First-principles data

crystal & space group & case & functional & remark & result & measured \\
\hline
Zn$_{5}$MgO$_{6}$ & No. 157 & - & hybrid DFT (HSE06) & - & calculated direct gap E$_{g}$,dir 2.922 eV & - \\
Ca$_{2}$MgF$_{6}$ & No. 162 & -3% uniaxial deformation along [0001] & hybrid DFT (HSE06) & - & calculated direct gap E$_{g}$,dir 8.965 eV & - \\
AlGa$_{2}$In$_{2}$As$_{5}$ & No. 119 & - & HLE17 & - & calculated direct gap E$_{g}$,dir 0.450 eV & - \\
Sn$_{2}$ZrSe$_{6}$ & No. 148 & - & mBEEF & doubtful: the gap is so narrow that the bands may be crossed or inverted & calculated direct gap E$_{g}$,dir 0.224 eV & - \\
CsNCO & No. 160 & - & hybrid DFT (HSE06) & - & calculated direct gap E$_{g}$,dir 5.774 eV & - \\
zinc-blende ZnSe & No. 216 & - & sX-LDA & - & calculated direct gap E$_{g}$,dir 2.305 eV & band gap 2.7 eV (bulk) \\
zinc aluminate spinel & No. 227 & -2.25% uniaxial deformation along [111] & mBEEF & - & calculated direct gap E$_{g}$,dir 4.843 eV & - \\
Sn$_{2}$GeSi$_{5}$ & No. 35 & - & rev-vdW-DF2 & - & calculated direct gap E$_{g}$,dir 0.224 eV & - \\
SiTe & Cmc21 & - & rev-vdW-DF2 & - & calculated direct gap E$_{g}$,dir 0.398 eV & - \\
herzenbergite (tin(II) sulfide) & - & (001) biaxial strain, ε = +3% & SCAN+rVV10 & - & calculated direct gap E$_{g}$,dir 1.371 eV & unstrained SnS (orthorhombic layered, Pnma): smallest direct gap 1.33 eV (single crystal, 300 K, spectroscopic ellipsometry) \\
Bi$_{2}$Mg$_{4}$AsPO$_{12}$ & No. 38 & under 1.5 GPa & M06-SX & - & calculated direct gap E$_{g}$,dir 5.382 eV & - \\
Cd$_{3}$Hg$_{2}$S$_{2}$Te$_{3}$ & No. 44 & - & HISS & - & calculated direct gap E$_{g}$,dir 0.958 eV; orientationally averaged effective hole mass (harmonic average) 0.230 mₑ & - \\